ωB97X predicts that anatase O₂Ti (space group I4₁/amd, tetragonal) has a computed maximum gap around the Fermi energy of 8.520 eV and a computed energy of the lowest unoccupied state relative to the highest occupied state of 8.520 eV. When it is measured, the band gap is 3.2 eV (anatase, bulk value).
HSE06 hybrid DFT gives Ga-site Zn (Zn_Ga) (site 1 of 2) in orthorhombic ordered Ga₀.₆Al₀.₄N (space group Imm2, orthorhombic) (1 out of 15) a computed maximum gap around the Fermi energy of 3.579 eV and a computed energy of the lowest unoccupied state relative to the highest occupied state of 0.000 eV. Experiment gives Ga0.6Al0.4N (alloy, wurtzite, P63mc) a band gap of 4.22 eV (film, 295 K, optical transmission).
HSE06 hybrid DFT gives a neutral vacancy on the Te sublattice (V_Te) (site 2 of 6) in monoclinic Cd₂MgTe₆Zn₃ (space group Pm, monoclinic) (24-atom host supercell) a computed maximum gap around the Fermi energy of 1.171 eV and a computed energy of the lowest unoccupied state relative to the highest occupied state of 1.171 eV.
HISS predicts that a neutral Sb-on-In antisite (Sb_In) in a sheet of InSbSe₃ (35-atom host supercell) has a computed maximum gap around the Fermi energy of 1.572 eV and a computed energy of the lowest unoccupied state relative to the highest occupied state of 1.572 eV.
rSCAN gives ScInS2 (space group R-3m) a computed maximum gap around the Fermi energy of 0.622 eV and a computed energy of the lowest unoccupied state relative to the highest occupied state of 0.622 eV.
HSE06 hybrid DFT predicts that TlSe-type InKS₂ has a computed maximum gap around the Fermi energy of 3.259 eV and a computed energy of the lowest unoccupied state relative to the highest occupied state of 3.259 eV.
r2SCAN meta-GGA predicts that rhombohedral Bi₂Li₄Sr (space group R3̄m, rhombohedral) has a computed maximum gap around the Fermi energy of 0.912 eV and a computed energy of the lowest unoccupied state relative to the highest occupied state of 0.912 eV.
GW (G₀W₀@r2SCAN) gives rhombohedral Al₂BInP₄ (space group R3m, rhombohedral) a computed maximum gap around the Fermi energy of 0.936 eV and a computed energy of the lowest unoccupied state relative to the highest occupied state of 0.936 eV.
r2SCAN meta-GGA predicts that Si substituting for P (site 1 of 2) in SnPSe3 (space group Pc) (1 in 8) (remark: doubtful: this method may have relaxed the cell to another structure than the given one) has a computed maximum gap around the Fermi energy of 1.782 eV and a computed energy of the lowest unoccupied state relative to the highest occupied state of 0.000 eV. In the lab, undoped SnPSe3 (Pc) shows a band gap of 2.0 eV (77 K).
HISS predicts that S-site As (As_S) (site 2 of 2) in a sheet of ordered MoSSe₀.₅Te₀.₅ (12.5% As-doped) has a computed maximum gap around the Fermi energy of 1.109 eV, a computed energy of the lowest unoccupied state relative to the highest occupied state of 0.651 eV, a total magnetic moment per cell of 1 μB and a maximum local spin moment of 0.228 μB.
optB86b-vdW predicts that monoclinic Al₃InN₇Sc₃ (space group Cm, monoclinic) has a computed maximum gap around the Fermi energy of 1.460 eV and a computed energy of the lowest unoccupied state relative to the highest occupied state of 1.460 eV.
HSE06+SOC predicts that S-site Cl (Cl_S) in orthorhombic S₂SeY₂ (space group Immm, orthorhombic) (1 out of 14) (remark: doubtful: the cells may be in different spin or electronic states, so their differences needn't come from the stated change) has a computed maximum gap around the Fermi energy of 2.403 eV.
HSE06 hybrid DFT gives a neutral P interstitial in Ga3AlP3Sb (space group Pmm2) (32-atom cell) a computed maximum gap around the Fermi energy of 1.197 eV and a computed energy of the lowest unoccupied state relative to the highest occupied state of 0.000 eV.
HSE06 hybrid DFT gives O-site N (N_O) (site 1 of 3) in orthorhombic O₂Si (space group Pnnm, orthorhombic) (6.25% N-doped) a computed maximum gap around the Fermi energy of 3.409 eV, a computed energy of the lowest unoccupied state relative to the highest occupied state of 2.928 eV, a total magnetic moment per cell of 1 μB and a maximum local spin moment of 0.614 μB. In experiments on undoped O2Si (phase not stated), the band gap is 8.95 eV.
M05-2X predicts that trigonal Mg₂NiO₃ (space group P3̄m1, trigonal) has a computed maximum gap around the Fermi energy of 9.581 eV, a computed energy of the lowest unoccupied state relative to the highest occupied state of 9.581 eV and a maximum local spin moment of 1.765 μB.
r2SCAN+D3(BJ)-ATM predicts that Cd-site Cu (Cu_Cd) (site 3 of 4) in monoclinic ordered Mg₀.₁₂₅Cd₀.₅Zn₀.₃₇₅S (space group Cm, monoclinic) (25% Cu-doped) (remark: doubtful: the cells may be in different spin or electronic states, so their differences needn't come from the stated change) has a computed maximum gap around the Fermi energy of 1.749 eV.
DFT (PBEsol) predicts that rhombohedral Br₂Li₄NNa (space group R3̄m, rhombohedral) has a computed maximum gap around the Fermi energy of 1.446 eV and a computed energy of the lowest unoccupied state relative to the highest occupied state of 1.446 eV.
DFT-LDA predicts that Ba-site Lu (Lu_Ba) (site 3 of 3) in 6H-Ba₄O₉Ta₂ (space group P6₃/m, hexagonal) (1 out of 8) has a computed maximum gap around the Fermi energy of 2.940 eV and a computed energy of the lowest unoccupied state relative to the highest occupied state of 0.112 eV.
HISS gives O-site P (P_O) (site 1 of 2) in rhombohedral La₂O₆PbTi (space group R3, rhombohedral) (1 out of 24) (remark: doubtful) a computed maximum gap around the Fermi energy of 1.920 eV.
HSE06 hybrid DFT gives C substituting for Ga in hexagonal YGaO3 (space group P63cm) (1 in 6) a computed maximum gap around the Fermi energy of 3.490 eV and a computed energy of the lowest unoccupied state relative to the highest occupied state of 0.000 eV.
LC-ωPBE predicts that Sn substituting for Bi in Mg2ScBiO6 (space group R3) (1 in 4) (remark: doubtful: the cell isn't fully relaxed) has a computed maximum gap around the Fermi energy of 5.173 eV, a computed energy of the lowest unoccupied state relative to the highest occupied state of 0.000 eV, a total magnetic moment per cell of 1 μB and a maximum local spin moment of 0.295 μB.
DFT (PBEsol) gives a neutral vacancy on the O sublattice (V_O) (4-fold site) in orthorhombic BaHf₂O₆Pb (space group Amm2, orthorhombic) (40-atom host supercell) (remark: doubtful) a computed maximum gap around the Fermi energy of 1.608 eV.
DFT (PBEsol) gives a neutral Cs-on-K antisite (Cs_K) in rhombohedral As₂Cs₂HgK₂ (space group R3̄m, rhombohedral) (28-atom host supercell) a computed maximum gap around the Fermi energy of 0.654 eV and a computed energy of the lowest unoccupied state relative to the highest occupied state of 0.654 eV.
r2SCAN meta-GGA gives a neutral Zn vacancy (site 1 of 7) in CdZn7SeTe7 (space group P1) (32-atom cell) a computed maximum gap around the Fermi energy of 1.364 eV and a computed energy of the lowest unoccupied state relative to the highest occupied state of 0.000 eV.